Computed values

When matlockite (PbFCl) (space group P4/nmm) is calculated with WC, the cell volume per atom is 19.7 Å^3/atom. In experiments on PbFCl (P4/nmm), the volume is 20.31 Å³/atom (diffraction). When Cu2Sb (space group P4/nmm) (-1.5% uniaxial strain along [110]) is calculated with PET-OMAD-S (machine-learned potential), the cell volume per atom is 15.7 Å^3/atom. As measured, unstrained Cu2Sb (P4/nmm) has a volume of 16.28 Å³/atom (diffraction). When monoclinic Nb₂W₂Se₇Te (space group Cm, No. 8) ((100) plane strained biaxially by -3%) is calculated with DFT-LDA, the cell volume per atom is 20.0 Å^3/atom. When monoclinic MoTiN₂ (space group C2, No. 5) is calculated with PET-OMat-S (machine-learned potential), the cell volume per atom is 9.9 Å^3/atom.